{"compound": "HfZrSn2N4Cl4", "system": "two-dimensional (2D) nanosheet", "method": "LAK", "remark": "doubtful", "VBM depth below vacuum [eV]": 7.4}
{"compound": "wurtzite ZnS", "space_group": "P63mc", "system": "(11-20) surface, 7.7 Å film", "method": "HSE06@PBE", "VBM depth below vacuum [eV]": 7.0, "observed": "ZnS (phase not stated): ionisation energy 7.5 eV (photothreshold)"}
{"compound": "InGaS3 (010) surface", "space_group": "No. 8", "system": "slab thickness = 7.7 Å", "method": "r²SCAN", "VBM depth below vacuum [eV]": 6.6}
{"compound": "ilmenite-type ZnTiO3 (0001) surface", "space_group": "No. 148", "system": "slab thickness = 4.6 Å", "method": "r²SCAN", "VBM depth below vacuum [eV]": 6.2}
{"compound": "CdCl2", "space_group": "No. 166", "system": "two-dimensional (2D) nanosheet, 2 monolayers", "method": "r2SCAN+D4", "VBM depth below vacuum [eV]": 8.4}
{"compound": "InGaNAs (11-20) surface", "space_group": "No. 156", "system": "slab thickness = 7.4 Å", "method": "RPBE+D3", "VBM depth below vacuum [eV]": 4.5}
{"compound": "Zn3SSe2", "space_group": "P3m1", "system": "(11-20) surface, 4.0 Å film", "method": "PBEsol", "VBM depth below vacuum [eV]": 6.0}
{"compound": "GaAlAs2", "space_group": "Pmn21", "system": "(100) surface, 12.2 Å film", "method": "HSE06@PBE", "VBM depth below vacuum [eV]": 5.5}
{"compound": "Ge2BiSb3Te8", "space_group": "No. 6", "system": "two-dimensional (2D) nanosheet, 1 layer thick", "method": "HSE06@PBE", "remark": "doubtful", "VBM depth below vacuum [eV]": 4.7}
{"compound": "GaAlN2 (11-20) surface", "space_group": "No. 156", "system": "slab thickness = 6.3 Å", "method": "PBE", "VBM depth below vacuum [eV]": 5.8}
{"compound": "In6Se5S", "space_group": "No. 8", "system": "two-dimensional (2D) nanosheet, 1 layer thick", "method": "PBE+D3(BJ)", "remark": "doubtful", "VBM depth below vacuum [eV]": 6.1}
{"compound": "Cd2ZnSe3", "space_group": "I-4m2", "system": "(100) surface, 6.4 Å film", "method": "PBEsol", "VBM depth below vacuum [eV]": 5.6}
{"compound": "InSe", "space_group": "No. 160", "system": "two-dimensional (2D) nanosheet, 3 monolayers", "method": "LDA", "VBM depth below vacuum [eV]": 5.7}
{"compound": "InN (11-20) surface", "system": "slab thickness = 7.1 Å", "method": "PBE", "VBM depth below vacuum [eV]": 5.4}
{"compound": "alpha-SnSe", "space_group": "Pnma", "system": "sheet, 3 layers", "method": "HSE06", "VBM depth below vacuum [eV]": 4.7, "observed": "SnSe (orthorhombic (GeS-type, Pnma)): ionisation energy 4.92 eV ((100) face, XPS secondary cut-off)"}
{"compound": "sinoite (Si2N2O)", "system": "(110) facet, slab thickness = 4.7 Å", "method": "r²SCAN", "VBM depth below vacuum [eV]": 7.0}
{"compound": "stishovite (SiO2)", "space_group": "No. 136", "system": "(100) facet, slab thickness = 12.7 Å", "method": "LDA", "VBM depth below vacuum [eV]": 9.0, "observed": "SiO2 (amorphous): ionisation energy 9.4 eV"}
{"compound": "tetragonal GeO2 (101) surface", "system": "slab thickness = 7.3 Å", "method": "PBEsol+D3(BJ)", "VBM depth below vacuum [eV]": 7.2}
{"compound": "SiC (100) surface", "space_group": "No. 40", "system": "slab thickness = 8.6 Å", "method": "PBEsol", "VBM depth below vacuum [eV]": 5.0, "observed": "SiC (cubic, F-43m): ionisation energy 7 eV (photoemission threshold)"}
{"compound": "Ga3PAs2 (11-20) surface", "space_group": "No. 156", "system": "slab thickness = 3.9 Å", "method": "PBE", "VBM depth below vacuum [eV]": 5.2}
{"compound": "CdHgS2 (11-20) surface", "space_group": "No. 156", "system": "slab thickness = 4.2 Å", "method": "PBEsol", "VBM depth below vacuum [eV]": 5.9}
{"compound": "Hg2ZnTe3 (010) surface", "space_group": "No. 44", "system": "slab thickness = 20.6 Å", "method": "PBE+D3", "VBM depth below vacuum [eV]": 4.9}
{"compound": "GeSi2 (010) surface", "space_group": "No. 44", "system": "H-passivated thin film, t = 11.8 Å", "method": "PBE", "VBM depth below vacuum [eV]": 4.6}
{"compound": "wurtzite MgTe", "space_group": "P63mc", "system": "(10-10) surface, 7.9 Å film", "method": "LDA", "VBM depth below vacuum [eV]": 6.2}
{"compound": "cubic Na3SbSe4 (001) surface", "system": "slab thickness = 7.4 Å", "method": "revPBE+D3(BJ)", "VBM depth below vacuum [eV]": 6.0}
{"compound": "SnGeSe2", "space_group": "No. 26", "system": "two-dimensional (2D) nanosheet, 3 monolayers", "method": "PBEsol", "remark": "doubtful", "VBM depth below vacuum [eV]": 4.8}
{"compound": "HfO2", "system": "(100) film, about 12 Å thick", "method": "LDA", "VBM depth below vacuum [eV]": 8.0}
{"compound": "Sn2SeTe (11-20) surface", "space_group": "No. 166", "system": "slab thickness = 8.7 Å", "method": "HSEsol", "VBM depth below vacuum [eV]": 4.8}
{"compound": "fluorite CdF2 (110) surface", "system": "slab thickness = 9.4 Å", "method": "HSE06@PBE", "VBM depth below vacuum [eV]": 8.9, "observed": "CdF2 (Fm-3m): ionisation energy 11.7 eV (photoemission threshold, UPS)"}
{"compound": "CaH2O2", "space_group": "P-3m1", "system": "sheet, 1 layer", "method": "r2SCAN+D3(BJ)", "VBM depth below vacuum [eV]": 5.2}
{"compound": "Pb3Cd2Te5", "space_group": "C2/m", "system": "(100) surface, 19.2 Å film", "method": "PBEsol", "VBM depth below vacuum [eV]": 4.9}
{"compound": "α-CdSO4 (100) surface", "system": "slab thickness = 6.5 Å", "method": "r2SCAN+D3(BJ)", "VBM depth below vacuum [eV]": 7.9}